Experimentally, AgAlO2 (R-3m) has a band gap of 3.2 eV (3-layer polytype, powder, diffuse reflectance). We ran HSE06 on delafossite AgAlO<sub>2</sub> (R-3m, no. 166) and found that its calculated band gap is 2.83 eV. We ran HSE06 on Sc<sub>2</sub>Te<sub>3</sub> (P3m1, no. 156) and found that its calculated band gap is 0.99 eV.